[PET-OMAD-S (machine-learned potential)] W₄SiC₂P in P-6m2: frequency of the lowest Γ-point optical mode (negative values denote imaginary frequencies) = 69.34 cm^-1
[vdW-DF-cx] Sn₂Pb₃Si₃ in Cmm2, -1% biaxial strain in the (001) plane: theoretical bandgap energy = 0.00 eV
[HSEsol] Mg₂CdZn₃O₆ in P3m1: theoretical smallest direct gap = 2.906 eV
[r2SCAN] Mo₂AuC in P6₃/mmc: D_calc = 11.92 g cm⁻³, ⟨d_NN⟩ = 2.294 Å, lattice parameter along the a axis = 3.098 Å, c-axis length = 13.44 Å, mean bond length between the Mo site and its 3 nearest neighbours = 2.097 Å
[r2SCAN] Na₂MgGeTe₄ in I-42m: orientationally averaged effective hole mass (harmonic average) = 0.698 m_0
[PBEsol] Zr3Nb3Ir2 in R32: volume = 17.8 Å3/atom
[vdW-DF2] L12 TiIr₃, at 10 GPa: volume = 15.1 Å3/atom [expt.: TiIr3 (Pm-3m) at ambient pressure: volume = 14.36 Å³/atom (diffraction)]
[PBEsol] PdNiSi₂ in Pmm2: volume = 12.7 Å3/atom
[PET-OMAD-S+D3(BJ) (machine-learned potential)] MgBi₄O₈ in P-1, +2% biaxial strain in the (001) plane: volume = 15.1 Å3/atom
[vdW-DF-cx] MgWO4 in Cmcm: formation enthalpy = -2.55 eV atom⁻¹ [expt.: MgWO4 (P2/c): formation enthalpy = -366.3 kcal/mol (298 K)]
[r2SCAN] ordered Ba₀.₅Sr₀.₅MoO₄ in Pm, -1.6% biaxial strain in the (100) plane: E(ε) − E(0) = 1.217 meV/atom, average in-plane normal stress (+ tensile, − compressive) = -0.721 GPa
[PBEsol] Mg5ZnS2Te4 in P3m1: theoretical smallest direct gap = 1.556 eV
[PBEsol] Al₃PAs₂ in Imm2, at 8 GPa: volume = 20.2 Å3/atom
[BEEF-vdW] Sc₃CuZn₃Si₂ in P-62m: theoretical bandgap energy = 0.00 eV
[r2SCAN-L] ordered Al₀.₅Sc₀.₅N in C2/m, +3% biaxial strain in the (100) plane, other dimensions held: theoretical smallest direct gap = 1.535 eV
[PBEsol] Sr₃Ti₂GeO₉ in P-3m1: c33 = 352.0 GPa, c44 = 115.9 GPa, polycrystalline Poisson's ratio ν (Hill average) = 0.236, isotropic aggregate V_P = 7.894 km/s, transverse acoustic velocity v_T in polycrystalline form = 4.639 km/s, Debye temperature Θ_D from the average sound velocity = 678.3 K
[PBEsol] Li2RaGeSe4 in I-42m, +0.8% biaxial strain in the (001) plane: theoretical bandgap energy = 1.32 eV
[LDA] Co₂AuCu in P4/mmm (remark: doubtful: it includes the strain energy of another functional's geometry): formation enthalpy = 0.27 eV atom⁻¹
[LDA] Sc₄Au₃In in R-3m (remark: doubtful: it includes the strain energy of another functional's geometry): formation enthalpy = -0.78 eV atom⁻¹
[PET-OMat-S+D3(BJ) (machine-learned potential)] ordered CdBeS₁.₅Se₀.₅ in R3m: volume = 19.9 Å3/atom
[mBEEF] AuAlS₂ in I-42d: formation enthalpy = -0.69 eV atom⁻¹
[r2SCAN] ordered BaSe₀.₂₅S₀.₅Te₀.₂₅ in Pmmm, +1.5% uniaxial strain along [001], other dimensions held: E(ε) − E(0) = 1.699 meV/atom, applied uniaxial stress (σ > 0 for tension) = 0.971 GPa
[HSE06] VMo₂CrO₆ in R3, at 2 GPa: volume = 9.5 Å3/atom
[HSE06] ordered TiRhAs₀.₅P₀.₅ in P-4m2: formation enthalpy = -1.19 eV atom⁻¹